According to MACE-MPA-0 (machine-learned potential), Sb2Te2Se (#71) has a mean atomic volume of 32.3 Å³ per atom. In the lab, Sb2Te2Se (R-3m) shows a volume of 30.32 Å³/atom (302 K, diffraction).
According to r²SCAN+rVV10, VTa5C6 (#164) has a mean density of states in a window of roughly ±0.4 eV centred on EF of 0.340 states/eV per atom.
At the PET-OMAD-S (machine-learned potential) level, BeAg2GeTe3Se (P1) (+3% biaxial strain in the (001) plane) (remark: without LO-TO splitting) shows a top zone-centre optical mode of 462 cm^-1.
At the HISS level, CuMgNaF6 (#149) shows a net spin moment of 0.22 μ_B/atom.
At the GFN1-xTB (tight binding) level, zinc-blende Si0.5Ge0.5 shows a mean atomic volume of 23.1 Å³ per atom.
At the HISS level, HgCdBeS3 (#8) shows a computed lowest direct bandgap of 2.522 eV.
According to optB88-vdW, half-Heusler BiRhZr ((001) biaxial strain, ε = +2%) has a strain energy Es of 10.71 meV/atom and a ⟨σ∥⟩ (tension positive) of 3.800 GPa.
According to HSE06, Pt2ScYMg (#119) ((001) biaxial strain, ε = +0.5%) has a mean density of states in a window of roughly ±0.2 eV centred on EF of 0.511 states/eV per atom, a strain energy Es of 0.407 meV/atom and a ⟨σ∥⟩ (tension positive) of 0.660 GPa.
According to DSH, BeCdSSe (#156) has a computed band gap Eg of 2.27 eV.
At the MACE-MPA-0+D3(BJ) (machine-learned potential) level, ordered Cd0.75Zn0.25O (#215) ((110) biaxial strain, ε = -1%) (remark: without LO-TO splitting) shows a top zone-centre optical mode of 496 cm^-1.
At the PBEsol+DMFT level, Sr2MnO2Cl2 (I4/mmm) (-0.8% uniaxial strain along [001]) shows a largest lasting magnetic moment of any d shell in the paramagnetic regime of 4.790 μB and a largest unscreened (instantaneous) d-shell local moment of 4.812 μB.
According to CAM-B3LYP, AuRb2Br (#63) (at the lattice parameters of Rb2AuCl) has a lowest ω_opt(Γ) (< 0 if imaginary) of 17.74 cm^-1.
According to r2SCAN, NbTiHf2N4 (#10) has a mean atomic volume of 10.9 Å³ per atom.
According to LDA, HfZrPb4 (P-1) has a mean density of states in a window of roughly ±0.4 eV centred on EF of 0.461 states/eV per atom.
According to HSE06, OsLaSi3 (#107) (at the lattice parameters of LaFeSi3) (remark: without LO-TO splitting) has a top zone-centre optical mode of 449 cm^-1.
At the revTPSS level, MgGeP2O8 (#12) (remark: doubtful) shows a hole effective mass (harmonic mean over directions) of 1.824 m_0.
According to r2SCAN, SrCa3Hg2Ge2 (P-4m2) has a max. Γ phonon freq. (computed cell) of 198.3 cm^-1 and a mixing enthalpy with respect to Fm-3m Sr2HgGe and Fm-3m Ca2HgGe of 7.228 meV/atom.
At the HSE06 level, SnTi2PbSrO8 (#8) (at the lattice parameters of SrCaTi2SnO8) shows a ⟨dNN⟩ of 2.005 Å and an average distance from the Pb site to its 6 nearest neighbors of 2.495 Å.
At the HSE06 level, Cd2ZnSe3 (P3m1) (on the lattice of Cd2ZnS3) shows a computed band gap Eg of 1.95 eV. In the lab, unstrained Cd2ZnSe3 (alloy, P63mc) shows a band gap of 1.99 eV (295 K, photoluminescence).
According to SevenNet-l3i5 (machine-learned potential), Sc2SbBi (#194) ((0001) biaxial strain, ε = +1.5%) has a lowest ω_opt(Γ) (< 0 if imaginary) of 47.14 cm^-1.
At the PET-OMat-S (machine-learned potential) level, NbCo2Si3 (#115) (remark: without LO-TO splitting) shows a top zone-centre optical mode of 359 cm^-1.
At the PET-MAD-S 1.6 (machine-learned potential) level, V4C3 (#12) (remark: without LO-TO splitting) shows a top zone-centre optical mode of 713 cm^-1.
According to r²SCAN+D3(BJ)-ATM, 15R-ZnS (R3m) has a computed lowest direct bandgap of 2.762 eV. Experiment gives ZnS (sphalerite, F-43m) a band gap of 3.6 eV (at Γ).
At the MACE-MPA-0 (machine-learned potential) level, BaMg2Au (R3m) shows a shear modulus (VRH average) of 13.50 GPa, a Young's modulus E in the Hill approximation of 34.81 GPa, a second-order elastic constant C11 of 55.22 GPa, a second-order elastic constant C12 of 26.89 GPa, a second-order elastic constant C13 of 13.89 GPa and a second-order elastic constant C33 of 37.26 GPa.